At the PBEsol+DMFT level, the (110) facet of Ta5Fe intermetallic (space group P4/mmm, no. 123) (t_film = 4.5 Å) shows a calculated band gap of 0.00 eV.
According to HISS, the (10-10) facet of Zr3IrGa5 intermetallic (space group P-62m, no. 189) (t_film = 23.0 Å) has a calculated band gap of 0.00 eV.
According to HISS, the (010) facet of P4N6O (space group Pnnm, no. 58) (t_film = 10.3 Å) has a calculated band gap of 4.40 eV.
At the GW (G₀W₀@r²SCAN) level, the (100) facet of ZrSnS4 (zirconium tin sulfide) (space group P21, no. 4) (t_film = 6.2 Å) shows a calculated band gap of 3.36 eV.
At the HSE06 level, Ca3ZnN (calcium zinc nitride) (space group Pm-3m, no. 221) shows a calculated band gap of 0.00 eV.
According to LDA, the (100) facet of Al2InNP2 (space group Imm2, no. 44) (t_film = 5.6 Å) has a calculated band gap of 0.90 eV.
At the HSE06 level, the (110) facet of Sr2PdAg intermetallic (space group Fm-3m, no. 225) (t_film = 7.9 Å) shows a calculated band gap of 0.00 eV.
According to HSE06, the (100) facet of ZrTaW2C4 (zirconium tantalum tungsten carbide) (space group P21/m, no. 11) (t_film = 11.9 Å) has a calculated band gap of 0.00 eV.
According to HISS, the (10-10) facet of ZrMoN2 (zirconium molybdenum nitride) (space group P31m, no. 157) (t_film = 6.0 Å) has a calculated band gap of 0.25 eV.
At the HSE06 level, Hf6Sb2As (space group P-62m, no. 189) shows a calculated band gap of 0.00 eV.
According to LDA, the (110) facet of NiAgAl2 intermetallic (space group P4/mmm, no. 123) (t_film = 8.2 Å) has a calculated band gap of 0.00 eV.
At the HSE06 level, Y3Sc7 (space group C2/m) shows a calculated band gap of 0.00 eV.
At the HSE06 level, a (110) film of Ag3Al7 (about 12 Å thick ({551} on the underlying cubic axes)) shows a calculated band gap of 0.00 eV.
According to HSE06, the (001) surface of ZrCo4Ge6 (space group I-42m) (4.3 Å film) has a calculated band gap of 0.00 eV.
According to PBEsol, the (110) surface of YScAuAg (space group P4mm) (9.7 Å film) has a calculated band gap of 0.00 eV.
According to PBEsol, the (010) surface of SrAuSbTe3 (space group P21/m) (11.0 Å film) has a calculated band gap of 0.70 eV.
At the HSE06 level, AgCu9 intermetallic (space group Cmmm, no. 65) shows a calculated band gap of 0.00 eV.
According to HSE06, the (101) facet of MoPt5Cu4 intermetallic (space group P4/mmm, no. 123) (t_film = 8.2 Å) has a calculated band gap of 0.00 eV.
At the HSE06+D3(BJ) level, ScTeSe4 (space group C2/m, no. 12) shows a calculated band gap of 0.00 eV.
At the HSE03 level, the (010) facet of Hf2S3 (hafnium sulfide) (space group C2/m, no. 12) (t_film = 5.3 Å) shows a calculated band gap of 0.00 eV.
At the r2SCAN level, MgMnGe (space group P4/nmm) shows a calculated band gap of 0.00 eV.
At the r2SCAN level, the (010) facet of alpha-hafnium diantimonide (t_film = 11.2 Å) shows a calculated band gap of 0.00 eV.
In experiments on Ga2Al3N5 (alloy, P63mc), the band gap is 5.0 eV (film, 10 K, band-edge photoluminescence peak). At the TASK level, the (100) surface of Ga2Al3N5 (space group C2/m) (9.8 Å film) shows a calculated band gap of 3.23 eV.
According to HSEsol, the (100) surface of Ir2CoNi (space group I-4m2) (7.2 Å film) has a calculated band gap of 0.00 eV.